Calculated properties

DFT-r2SCAN predicts that monoclinic zirconia has a B_0 of 190 GPa. Measurements on ZrO2 (P21/c) find a bulk modulus of 187 GPa (single crystal, average of single-crystal elastic constants from Brillouin scattering).
r²SCAN+rVV10 predicts that Sn2Pd3S2 (R-3m) has a B_0 of 80 GPa.